According to PBEsol, tetragonal O6 Sn1 Sr2 Zr1 [P4/m] has a mean atomic volume of 13.6 Å³/atom.

At the MACE-MPA-0 (machine-learned potential) level, cubic GeTe (at 2 GPa) shows a mean atomic volume of 26.1 Å³/atom. As measured, GeTe (Fm-3m) at ambient pressure has a volume of 26.81 Å³/atom (diffraction).

According to r2SCAN, fcc W has a mean atomic volume of 16.0 Å³/atom. Experimentally, W (Im-3m) has a volume of 15.85 Å³/atom (298 K, diffraction).

At the LDA level, perovskite-type YRh3B [Pm-3m] shows a mean atomic volume of 14.0 Å³/atom. In the lab, it shows a volume of 14.44 Å³/atom (diffraction).

At the PBEsol level, orthorhombic Ge2 Ti1 V1 [Pmmm] (at 4.5 GPa) shows a mean atomic volume of 14.3 Å³/atom.

At the PET-MAD-S 1.6 (machine-learned potential) level, tetragonal As2 Ni2 Sr1 [I4/mmm] (ε$_{biax}$ = +1% in the (001) plane) shows a mean atomic volume of 18.2 Å³/atom.

According to PET-OMat-S (machine-learned potential), tetragonal Hf2 N5 Nb1 Zr2 [I4/mmm] (ε$_{biax}$ = +2% in the (110) plane) has a mean atomic volume of 12.1 Å³/atom.

At the PBE level, Nb2Se8I [I422] shows a mean atomic volume of 28.3 Å³/atom.

At the PET-OMat-S (machine-learned potential) level, RuNiAl4 [R-3m] shows a mean atomic volume of 16.1 Å³/atom.

At the PBEsol level, Ba2Ag2PBi [P-6m2] (+1.5% biaxial strain in the (11-20) plane) shows a mean atomic volume of 29.2 Å³/atom.

According to MACE-MPA-0 (machine-learned potential), orthorhombic Li4 P4 Si1 Sn1 [Amm2] (remark: doubtful: it relaxed to a cell whose proportions differ from the given one's by over 8%) has a mean atomic volume of 18.3 Å³/atom.

At the SevenNet-l3i5 (machine-learned potential) level, trigonal As5 Ga5 In1 Sb1 [P3m1] (ε$_{biax}$ = +2.4% in the (0001) plane) shows a mean atomic volume of 26.6 Å³/atom.

According to PET-OMat-S (machine-learned potential), InGa5P3As3 [Cm] (-2.25% biaxial strain in the (001) plane) has a mean atomic volume of 22.5 Å³/atom.

According to PET-OMat-S (machine-learned potential), hexagonal As1 Fe1 Mn1 [P$\bar{6}$2m] has a mean atomic volume of 13.1 Å³/atom. In experiments on it, the volume is 13.38 Å³/atom (diffraction).

According to PBEsol, orthorhombic Mo1 Si4 Ti1 [Amm2] has a mean atomic volume of 13.8 Å³/atom.

According to PBEsol, FeCu [R-3m] has a mean atomic volume of 11.3 Å³/atom.

At the PET-MAD-S 1.6 (machine-learned potential) level, trigonal Ba1 O6 Sb2 [P$\bar{3}$1m] (ε$_{biax}$ = -2.4% in the (11$\bar{2}$0) plane) shows a mean atomic volume of 15.4 Å³/atom. When unstrained Ba1 O6 Sb2 (P-31m) is measured, the volume is 15.59 Å³/atom (294 K, diffraction).

At the PBEsol level, cubic Cd3 In1 [Pm$\bar{3}$m] shows a mean atomic volume of 21.7 Å³/atom.

According to PET-OMAD-S+D3(BJ) (machine-learned potential), trigonal S1 Zn1 [P3m1] (ε$_{biax}$ = -1% in the (0001) plane) has a mean atomic volume of 18.4 Å³/atom. Experiment gives unstrained S1 Zn1 (16-layer polytype, P63mc) a volume of 19.78 Å³/atom (diffraction).

According to PET-OMat-S (machine-learned potential), tetragonal Mo1 O9 Te2 [P4/mmm] has a mean atomic volume of 13.9 Å³/atom.

At the PBEsol level, α-LaB$_3$O$_6$ shows a mean atomic volume of 10.4 Å³/atom. In the lab, LaB3O6 (C2/c) shows a volume of 10.60 Å³/atom (diffraction).

According to PBEsol, trigonal Ge1 Hf2 O6 [P$\bar{3}$m1] has a mean atomic volume of 10.1 Å³/atom.

According to r2SCAN, orthorhombic Br1 I2 K1 Sn1 [Amm2] has a mean atomic volume of 46.3 Å³/atom.

According to PBE, galena (PbS) [Fm$\bar{3}$m] has a mean atomic volume of 27.0 Å³/atom. When PbS (Fm-3m) is measured, the volume is 25.98 Å³/atom (200 K, diffraction).